{"formula": "Sn2Ni3Cu", "case": "(001) film, about 13 Å thick ({001} on the underlying tetragonal axes), with In for the outermost Sn", "xc": "GGA-PBE", "work function [eV]": 4.19}
{"formula": "rutile SnO2", "sg": "P42/mnm", "case": "(001) surface, 8.0 Å film", "xc": "GGA-PBEsol", "surface energy [J/m²]": 2.06}
{"formula": "B2CTe", "case": "sheet", "xc": "GGA-PBEsol", "lattice constant a [Å]": 3.057, "height between the outermost atoms [Å]": 3.062}
{"formula": "(110) Zr3Si surface", "sg": "P42/n, no. 86", "case": "7.7 Å film", "xc": "LDA", "calculated band gap [eV]": 0.00, "expt.": "bulk Zr3Si (Ti3P type, P42/n): band gap 0 eV (a metal, no gap)"}
{"formula": "InScAlN3", "sg": "P3m1", "xc": "rSCAN", "calculated widest gap near the Fermi level [eV]": 2.082, "calculated gap between filled and empty levels [eV]": 2.082}
{"formula": "BN (boron nitride)", "sg": "P-6m2, no. 187", "xc": "r2SCAN+rVV10", "calculated widest gap near the Fermi level [eV]": 4.889, "calculated gap between filled and empty levels [eV]": 4.889, "expt.": "optical gap 6.04 eV (deep-UV cryogenic micro-photoluminescence of the exciton)"}
{"formula": "TiZrBa2O6", "sg": "P4mm, no. 99", "case": "N_O (next to 1 Ti), 1 in 24", "xc": "GGA-PBEsol", "net spin moment of the cell [μB]": 1, "largest spin moment on one atom [μB]": 0.498}
{"formula": "SnS2 (tin disulfide)", "case": "sheet", "xc": "GGA-PBE", "lattice constant a [Å]": 3.694, "height between the outermost atoms [Å]": 2.956}
{"formula": "W6Mo", "sg": "C2/m", "case": "neutral W vacancy (next to 2 Mo and 6 W), 28-atom cell", "xc": "r²SCAN", "density of states within about 0.4 eV of the Fermi level [states/eV per atom]": 0.459}
{"formula": "NiAs-type magnesium sulfide", "sg": "P63/mmc, no. 194", "xc": "GGA-PBEsol", "lattice constant a [Å]": 3.627, "lattice constant c [Å]": 6.125}
{"formula": "CSi3", "sg": "R3m", "case": "(11-20) surface, 5.1 Å film", "xc": "r²SCAN", "work function [eV]": 5.19}
{"formula": "stishovite (SiO2)", "sg": "P42/mnm", "case": "(100) surface, 6.3 Å film", "xc": "GGA-PBEsol", "electron affinity [eV]": 4.05, "expt.": "SiO2 (phase not stated): electron affinity 0.9 eV"}
{"formula": "(110) rock-salt strontium telluride surface", "sg": "Fm-3m, no. 225", "case": "11.7 Å film", "xc": "HSE06@PBE", "calculated smallest direct gap [eV]": 2.174, "expt.": "bulk SrTe (Fm-3m): smallest direct gap 3.6 eV (optical spectroscopy)"}
{"formula": "InIr3CoFe3", "sg": "Pmmm, no. 47", "xc": "r²SCAN", "density of states within about 0.4 eV of the Fermi level [states/eV per atom]": 0.482, "spin polarisation near the Fermi level [%]": -37.67, "largest spin moment on one atom [μB]": 3.341}
{"formula": "Al8CuRhPtCo", "sg": "Cmmm, no. 65", "xc": "AM05", "remark": "doubtful: it includes the strain energy of another functional's geometry", "formation energy [eV per atom]": -0.38}
{"formula": "(001) Cr2WSi6 surface", "sg": "C222, no. 21", "case": "12.8 Å film", "xc": "LDA", "remark": "doubtful", "work function [eV]": 4.53}
{"formula": "HfSnGe2O8", "sg": "C2", "case": "neutral Ge vacancy (site 1 of 2), 24-atom cell", "xc": "HSE06@PBE", "remark": "doubtful", "calculated widest gap near the Fermi level [eV]": 2.172}
{"formula": "ZrHf3O8", "sg": "P-4m2, no. 115", "case": "V_O^{0} (site 3 of 4), 48-atom cell, from the pure elements", "xc": "GGA-PBEsol", "remark": "doubtful", "formation energy [eV]": 6.16}
{"formula": "(010) Ag4GeCS6 surface", "sg": "Cm, no. 8", "case": "17.7 Å film", "xc": "r²SCAN", "electron affinity [eV]": 4.74}
{"formula": "GaS (gallium(II) sulfide)", "sg": "R-3m, no. 166", "case": "sheet, 4 layers", "xc": "PBEsol+D3(BJ)", "electron affinity [eV]": 4.14}
{"formula": "(11-20) ZnHgCdTe3 surface", "sg": "P3m1, no. 156", "case": "6.7 Å film", "xc": "GGA-PBEsol", "ionization potential [eV]": 5.13}
{"formula": "NbMo", "sg": "Cmmm", "case": "(010) surface, 13.8 Å film", "xc": "GGA-PBE", "density of states within about 0.2 eV of the Fermi level [states/eV per atom]": 0.806}
{"formula": "SiGe5N8", "sg": "Pm", "case": "neutral N vacancy (site 8 of 8), 28-atom cell", "xc": "GGA-PBEsol", "mean outward shift of the defect site's first shell of neighbours [Å]": -0.080, "largest shift of a host atom [Å]": 0.081}
{"formula": "MgGeN2", "sg": "P3m1", "xc": "GGA-PBEsol", "formation energy [eV per atom]": -0.45}
{"formula": "CrPSe4", "sg": "C2/m", "case": "sheet, 2 layers", "xc": "rev-vdW-DF2", "net magnetic moment [μB per atom]": 0.49}
{"formula": "CdZnS2", "sg": "P3m1", "case": "(11-20) surface, 5.9 Å film", "xc": "GGA-PBEsol", "surface energy [J/m²]": 0.41}
{"formula": "Cu3Li", "sg": "I4/mmm, no. 139", "xc": "GGA-PBEsol", "remark": "doubtful", "density of states within about 0.4 eV of the Fermi level [states/eV per atom]": 0.316}
{"formula": "MgZnI4", "sg": "P2/m", "case": "sheet, 1 layer", "xc": "HSE06@PBE", "calculated band gap [eV]": 2.94}
{"formula": "(110) zinc-blende gallium bismuthide surface", "sg": "F-43m, no. 216", "case": "11.2 Å film", "xc": "GGA-PBEsol", "work function [eV]": 4.04}
{"formula": "LiNaSi4N6", "sg": "Cm, no. 8", "xc": "PET-MAD-S 1.6 (machine-learned potential)", "bulk modulus [GPa]": 174}
{"formula": "NbP (niobium phosphide)", "sg": "I41md, no. 109", "case": "(110) facet, 8.2 Å film", "xc": "LDA", "remark": "doubtful: it includes the strain energy of another functional's geometry", "surface energy [J/m²]": 2.64}
{"formula": "FeMnO2", "sg": "I41/amd, no. 141", "xc": "GGA-PBEsol", "density of states within about 0.2 eV of the Fermi level [states/eV per atom]": 0.586, "spin polarisation near the Fermi level [%]": -55.32, "largest spin moment on one atom [μB]": 4.686}